## K2SbAs2 (space group C2/m)
PBE results
calculated density: 3.13 g cm⁻³
decomposition energy (negative if stable): 84 meV/atom
cohesive energy (E_coh): 2.39 eV per atom

## ZrNBr (space group I-4m2)
r2SCAN+rVV10 results
volume: 21.5 Å3/atom
measured: ZrNBr (Pmmn): volume 21.37 Å³/atom (diffraction)

## Mg4GeS5 (space group I4), start: r²SCAN
GW (G₀W₀@r2SCAN) results
calculated energy band gap: 2.51 eV

## VLi5OF5 (space group C2/m)
r2SCAN+U results
heat of formation: -2.90 eV per atom

## Zn2HgF6 (space group P-31m)
HSE06 results
calculated energy band gap: 4.06 eV

## CuScAsCl (space group P-3m1)
r²SCAN results
ion-clamped dielectric constant: 9.32
lowest optical phonon frequency at Γ: 42 1/cm
highest zone-centre vibrational frequency including the LO shift: 305 1/cm
mean polar phonon frequency: 171 1/cm

## SrHg6Te (space group Cmcm), wavelength: 633, thickness: 10
r2SCAN+rVV10, from the optical spectrum results
plasma frequency of the conduction electrons: 3.25 eV

## AuNa3Po2 (space group R-3c)
HSE06 results
calculated energy band gap: 1.85 eV

## VAgK2S4 (space group Fddd)
r2SCAN+rVV10 results
calculated energy band gap: 1.52 eV

## KGeIF2 (space group P21/m)
r2SCAN+rVV10 results
Fröhlich α_e: 4.68
E_b of the large electron polaron: 127.3 meV
hole Fröhlich coupling constant α: 6.85
average LO phonon energy: 25 meV
static dielectric constant used in the polaron calculation: 6.7

## RbAuI4O12 (space group C2)
r²SCAN results
calculated density: 5.34 g cm⁻³
decomposition energy (negative if stable): -7 meV/atom
cohesive energy (E_coh): 2.86 eV per atom

## Ta3C2S2 (space group P-3m1)
r²SCAN results
volume: 14.7 Å3/atom

## BaNaSb (space group P-62m)
G₀W₀@r2SCAN (with r2SCAN's spin-orbit coupling added) results
calculated lowest direct energy gap at the G0W0 level including spin–orbit interaction: 1.61 eV
smallest vertical gap minus band gap by single-shot GW including spin-orbit effects: 0.00 eV

## NbNaO2 (space group P-6m2)
HSE06 results
heat of formation: -2.31 eV per atom

## K2HCl (space group P4/mmm)
r2SCAN+rVV10 results
volume: 27.9 Å3/atom

## YGeTe3 (space group R-3)
r2SCAN+D4 results
heat of formation: -0.88 eV per atom

## CdGeO3 (space group C2/c)
a calculation of effective masses (r2SCAN on HSE06's structure, without spin-orbit coupling) results
⟨m_h*⟩: 2.95 mₑ
DOS effective mass of electrons m_de: 0.29 mₑ
lightest principal electron mass: 0.26 mₑ
m*_e along the heaviest axis: 0.31 mₑ
energy of the next band above the CBM at the same k-point, relative to the CBM: 3.41 eV
DOS effective mass m_d* for holes: 4.46 mₑ

## AuCu3-type Tl3La
r²SCAN results
volume: 28.8 Å3/atom

## KClO3 (space group R3m)
an optimally tuned hybrid (PBE-based) results
calculated difference between the minimum direct gap and the fundamental gap with the optimally tuned hybrid functional: 0.05 eV
optimally tuned short-range exact-exchange fraction: 48.1 %
spread of the WF selected for tuning: 3.14 Å²

## TiH3 (space group Pm-3n)
r²SCAN results
heat of formation: -0.23 eV per atom

## PdHgCs2Br6 (space group I4/mmm)
rev-vdW-DF2 results
calculated density: 5.20 g cm⁻³

## CaLaN2H (space group Pmn21)
r2SCAN+rVV10 results
calculated energy band gap: 1.07 eV

## B1 YTe
r2SCAN+rVV10 results
width of the photon-energy range with indefinite permittivity: 0.00 eV
chroma C*: 43
color coordinate L*: 60
a* (+ red, − green): 17
b* color value (+ yellow, − blue): 40
smallest principal plasma frequency ħω_p: 5.89 eV

## Ga5Ni2Zr (space group I4/mmm)
r²SCAN results
r2SCAN resistivity of a square wire of width 8 nm at 300 K: 33.1 μΩ·cm